First-principles data

* rock salt magnesium sulphide in #225: LDA compression modulus 83 GPa; vs experimental value: bulk modulus 78.9 GPa (powder, high-pressure equation of state)
* Dy4GaSbS9 in #41, on the r2SCAN structure: r2SCAN0 (remark: 4f levels left out) computed minimum direct energy gap 4.09 eV; vs experimental value: band gap 2.58 eV (orthorhombic)